DFT results

compound & space group & system & method & remark & result & lab value \\
\hline
Heusler AlCu₂Ti & - & -1.5% uniaxial strain along [110] & EAM (force field) & - & atomic volume 14.7 Å^3/atom & unstrained AlCu2Ti (Fm-3m): volume = 13.66 Å³/atom (diffraction) \\
InAsO4 & Cmcm & - & DFT (PBEsol) & - & atomic volume 13.2 Å^3/atom & - \\
ZnMgSiS₄ & Imma & - & r2SCAN meta-GGA & - & hole conductivity effective mass (directional harmonic mean) 0.596 m_e; Γ-point frequency of the computational cell's topmost phonon branch 467.7 cm⁻¹; Mg₂SiS₄–Zn₂SiS₄ mixing energy (Fd3̄m endmembers as reference) 3.521 meV atom⁻¹ & - \\
AgCu₂Gd₃O₆ & C2/m & - & r2SCAN meta-GGA & - & longitudinal wave speed cL in a polycrystal 4.859 km s⁻¹; polycrystalline transverse sound velocity 2.133 km s⁻¹; Debye temperature ΘD from the average sound velocity 282.1 K & - \\
Al₃PtTi₂ & P3m1 & - & DFT-LDA & - & D(E) averaged from about 0.2 eV below to about 0.2 eV above EF 0.643 states/eV per atom & - \\
SnSrP₂O₈ & P3̄ & - & HSE06 hybrid DFT & - & bulk modulus K 50 GPa & - \\
scandium aluminate & P2₁/m & - & r2SCAN meta-GGA & without LO-TO splitting & highest-frequency Γ mode without LO–TO splitting 812 cm⁻¹ & - \\
chalcopyrite MgGeSb₂ & - & at 1.5 GPa & Hartree-Fock+SOC & without LO-TO splitting & highest-frequency Γ mode without LO–TO splitting 275 cm⁻¹ & - \\
layered hexagonal MoMgN₂ & - & -0.8% uniaxial strain along [11-20] & r2SCAN meta-GGA & without LO-TO splitting & highest-frequency Γ mode without LO–TO splitting 798 cm⁻¹ & - \\
orthorhombic tantalum(V) nitride & - & +1.5% biaxial strain in the (010) plane & AM05 & - & calculated lowest direct bandgap 1.363 eV & - \\
LuLiSiCO₆ & R3 & - & r2SCAN+D3(BJ)-ATM & doubtful & hole conductivity effective mass (directional harmonic mean) 3.091 m_e & - \\
MgCaGe & P6₃mc & - & PET-OMAD-S (machine-learned potential) & - & lowest Γ-point phonon frequency excluding acoustic modes (imaginary reported as negative) 109.1 cm⁻¹ & - \\